{"formula": "monoclinic Pb3SnS4", "sg": "C2/c", "case": "ε_[001] = -0.5%, uniaxial", "xc": "N12", "V/N [Å³/atom]": 25.7}
{"formula": "orthorhombic ordered Ga0.2Al0.8P0.2As0.8", "sg": "Imm2", "xc": "DFT-PBEsol", "V/N [Å³/atom]": 22.4}
{"formula": "Pt2Al", "sg": "Pnma", "case": "-1.2% biaxial strain in the (010) plane", "xc": "PET-MAD-S 1.6 (machine-learned potential)", "V/N [Å³/atom]": 14.5}
{"formula": "tetragonal La3Pt2N3P2", "sg": "I4/mmm", "xc": "DFT (r2SCAN)", "V/N [Å³/atom]": 17.2}
{"formula": "hexagonal Ga2AlN2P", "sg": "P63mc", "case": "ε_[1-100] = -4.5%, uniaxial", "xc": "r2SCAN+rVV10", "V/N [Å³/atom]": 13.6}
{"formula": "cubic K2LiGaF6", "sg": "Fm-3m", "case": "pressurized to 7.5 GPa", "xc": "hybrid DFT (HSE06)", "V/N [Å³/atom]": 11.5}
{"formula": "trigonal dimolybdenum boride", "sg": "P-31m", "xc": "DFT-PBEsol", "V/N [Å³/atom]": 12.8, "experiment": "Mo2B (I4/mcm): volume = 12.15 Å³/atom (diffraction)"}
{"formula": "rhombohedral SrPdF6", "sg": "R-3m", "xc": "N12", "V/N [Å³/atom]": 13.0}
{"formula": "monoclinic MgZnSiO4", "sg": "Cm", "xc": "DFT (r2SCAN)", "V/N [Å³/atom]": 10.2}
{"formula": "monoclinic WCr10", "sg": "C2/m", "case": "+0.5% biaxial strain parallel to (010)", "xc": "DFT (r2SCAN)", "V/N [Å³/atom]": 11.9}
{"formula": "monoclinic C12H12O4", "sg": "C2/m", "case": "pressurized to 4.5 GPa", "xc": "HSE06+D3", "V/N [Å³/atom]": 7.3}
{"formula": "orthorhombic CaIrGaSn", "sg": "Cmc21", "case": "pressurized to 1.5 GPa", "xc": "DFT (r2SCAN)", "V/N [Å³/atom]": 20.2}
{"formula": "tetragonal WPtNi2Ge2", "sg": "P4mm", "xc": "PET-OMat-S (machine-learned potential)", "V/N [Å³/atom]": 14.0}
{"formula": "Co2PtNi", "sg": "Pmma", "case": "at 4 GPa", "xc": "MACE-MPA-0 (machine-learned potential)", "V/N [Å³/atom]": 12.1}
{"formula": "orthorhombic Hf2ZrSiO8", "sg": "Cmm2", "xc": "DFT (r2SCAN)", "V/N [Å³/atom]": 11.3}
{"formula": "orthorhombic magnesium tetraboride", "sg": "Pnma", "case": "+2.4% biaxial strain parallel to (100)", "xc": "DFT-PBEsol", "V/N [Å³/atom]": 9.1, "experiment": "unstrained MgB4 (Pnma): volume = 9.04 Å³/atom (diffraction)"}